GGA-PBE predicts that Pb2ZrTiO6 [P4/mmm, tetragonal] (at a pressure of 3 GPa) has a hole mass (harmonic mean over directions) of 0.408 m_e. DFT-LDA predicts that ZrTe2 [P-3m1, trigonal] has a density of states within about 0.2 eV of the Fermi level of 0.337 states/eV per atom and a mean Fermi velocity of 5.577 10⁵ m/s. PET-MAD-S 1.6 (machine-learned potential) predicts that ZrTi3Si4 [Pm, monoclinic] (under biaxial strain of -1.2% in the (100) plane) has a volume of 15.3 Å³ per atom. WC gives cubic CaTiO3 a theoretical smallest direct gap of 2.349 eV. In the lab, CaTiO3 (orthorhombic perovskite, Pnma) shows a smallest direct gap of 3.5 eV (Gamma-Gamma, approximate). WC gives FeOCl-type TiNBr (remark: doubtful) a hole mass (harmonic mean over directions) of 0.281 m_e. GGA-PBE predicts that HfZr3O8 [Pmm2] (+1.6% biaxial strain in the (100) plane) has a volume of 11.7 Å³ per atom. GGA-PBE predicts that zinc-blende NbN [F-43m] has a volume of 13.5 Å³ per atom. In experiments on NbN (Fm-3m), the volume is 10.50 Å³/atom (diffraction). PBE+U gives SrFePO5 [C2, monoclinic] a largest spin moment on one atom of 4.150 μB. r2SCAN+D3(BJ) predicts that TaNbSeSTe2 [P3m1, trigonal] (at a pressure of 2 GPa) has a volume of 23.0 Å³ per atom. GGA-PBEsol predicts that Zr3SnO8 [Pm-3m] has an energy of formation of -2.95 eV per atom. DFT-LDA gives InBSb2 [R3, rhombohedral] a density of states within about 0.4 eV of the Fermi level of 0.407 states/eV per atom. GGA-PBEsol gives HfW2TiO8 [Pmmm] (-2.4% biaxial strain in the (010) plane) a density of states within about 0.4 eV of the Fermi level of 0.550 states/eV per atom. rev-vdW-DF2 predicts that Sn3Ge2C [P3m1, trigonal] has a lattice constant a of 3.537 Å, a lattice constant c of 12.96 Å, a density of 6.069 g/cm³, a mean distance to the nearest neighbour of 2.376 Å, a shortest distance from Ge to its first shell of neighbours of 1.928 Å and a longest distance from Ge to its first shell of neighbours of 2.779 Å. GGA-PBE predicts that LiCuO [Cmme, orthorhombic] has a density of 3.757 g/cm³, a mean distance to the nearest neighbour of 1.840 Å, a lattice constant a of 5.681 Å, a lattice constant b of 6.096 Å, a lattice constant c of 4.415 Å and a mean distance from the Li site to its 2 nearest neighbours of 1.836 Å. PBE+D3(BJ) gives LiAgCO3 [Cc, monoclinic] a mean electron mass of 0.67 electron masses. GGA-PBE gives BaAl2TiO6 [P4/mmm, tetragonal] (remark: doubtful: it includes the strain energy of another functional's geometry) an energy of formation of -2.47 eV per atom.